DFT results

DFT-r2SCAN gives orthorhombic Lu2Mo3O12 an incompressibility of 31 GPa.
DFT-r2SCAN gives Pb2MoO5 in C2/m an incompressibility of 35 GPa.
DFT-PBEsol gives Dy5Mg2 in I4/mmm, tetragonal an incompressibility of 42 GPa.
DFT-r2SCAN predicts that Ca3Nb4O12F2 in R-3m has an incompressibility of 135 GPa.
DFT-r2SCAN gives Zr4PbC3 in R-3m, rhombohedral an incompressibility of 157 GPa.
Experiment gives LaGaO3 (Pnma) a bulk modulus of 165 GPa (second-order Birch-Murnaghan fit to published V-P data). r2SCAN+rVV10 predicts that orthorhombic LaGaO3 in Pnma has an incompressibility of 185 GPa.
DFT-r2SCAN gives CaTi2O5 in Cmcm, orthorhombic an incompressibility of 167 GPa.
DFT-r2SCAN predicts that Sc2SnI2 in R-3m, rhombohedral has an incompressibility of 17 GPa.